| formula | symmetry | case | experiment | method | remark | result |
|---|---|---|---|---|---|---|
| SrCaNCl | R3m | under biaxial strain of +2.4% in the (0001) plane | - | DFT-r2SCAN | - | calculated energy gap 2.5 eV |
| rubidium tin tribromide | Pm-3m | (111) in-plane biaxial strain of +1%, no out-of-plane cell relaxation | - | DFT-PBE | - | electron effective mass m* 0.14 m_e |
| B2Al4AsPSb4 | P3m1 | - | - | WC | - | calculated energy gap 0.0 eV |
| RuCoSn2 | P2_1 | - | - | DFT-PBE | - | magnetization M 0.3 μB per atom |
| YTlBr4 | Cmmm | uniaxial strain ∥ [001]: +0.75% | - | DFT-PBEsol | - | calculated direct gap E_g,dir 2.786 eV |
| MgCd2HgTe4 | Pm | - | - | PBE+D3(BJ) | - | electron effective mass m* 0.08 m_e |
| Ru2PAs | Pmc2_1 | +6.75% [010]/[001] shear strain | - | DFT-PBE | - | density of states within about 0.2 eV of the Fermi energy 0.553 states/eV per atom; strain energy 13.39 meV/atom; τ 4.231 GPa |
| BaSrTi2O6 | P4/mmm | - | BaSrTi2O6 (alloy, Pm-3m): smallest direct gap 3.96 eV (film, optical transmittance) | PW91 | - | calculated direct gap E_g,dir 1.982 eV |
| Sc2GaAlO6 | P-6m2 | - | - | DFT-HSE06 | - | calculated direct gap E_g,dir 5.157 eV |
| face-centered cubic titanium | - | - | Ti (α (hcp), P63/mmc): bulk modulus 105.1 GPa | DFT-PBE | - | bulk modulus B_0 110 GPa |
| MnFe2Co2Ni7 | Pmmm | under biaxial strain of -3% in the (001) plane | - | DFT-PBE | - | maximum distance from Fe to its first-shell neighbors 2.532 angstrom; perpendicular strain ε_⊥ along the (001) normal 3.474 % |
| InCrV2O8 | C2/m | -2% biaxial strain in the (001) plane | - | DFT-PBEsol | - | lattice constant a 8.196 angstrom; b 5.508 angstrom; lattice parameter c 6.458 angstrom; calculated density 4.519 g/cc; mean nearest-neighbour (NN) spacing 1.759 angstrom; d_min(V–first shell) 1.664 angstrom |
| CoNi3Cu8 | Pm-3m | under biaxial strain of -3.6% in the (110) plane | - | DFT-PBEsol | - | magnetization M 0.1 μB per atom |
| Lu2Hf2Ni3As8 | P-4m2 | - | - | DFT-PBE | - | maximum spin magnetic moment on a single atom 0.000 μB |
| Pd3Zn3As2 | Pmm2 | - | - | MACE-MPA-0 (machine-learned potential) | without LO-TO splitting | highest phonon wavenumber at q = 0 (without LO–TO splitting) 170 1/cm |
| ScAlN2 | P3m1 | at 12 GPa | - | DFT-PBE | - | volume 12 Å3/atom |
| rocksalt chromium mononitride | - | - | ordered moment 2.4 μB (for Cr, in the orthorhombic phase below the Néel point, by neutron diffraction) | DFT-r2SCAN | not the ground state | density of states within about 0.2 eV of the Fermi energy 0.372 states/eV per atom; average band velocity magnitude at E_F 2.590 10⁵ m/s; spin polarisation near the Fermi level 74.72 %; maximum spin magnetic moment on a single atom 2.860 μB |
| Ge3Si | P3m1 | - | - | GFN1-xTB (tight binding) | - | volume 24 Å3/atom |
| L12 Pt3Pb | Pm-3m | - | - | DFT-PBEsol | - | bulk modulus B_0 206 GPa |
| CdPbTe2 | P-4m2 | - | - | DFT-PBE | - | calculated energy gap 0.6 eV |
| hexagonal close-packed iridium | - | under biaxial strain of -2% in the (0001) plane | - | MEAM (force field) | - | strain energy 32.53 meV/atom; average of the two in-plane principal stresses (tension taken as positive) -19.40 GPa |
| Ta4Nb4SiCN4 | C222 | - | - | MACE-MPA-0 (machine-learned potential) | - | E_f -0.6 eV/atom |
| WTiGe2 | Pmm2 | - | - | DFT-PBEsol | - | volume 15 Å3/atom |
| YZnSi | P-62m | - | - | DFT-PBE | - | volume 19 Å3/atom |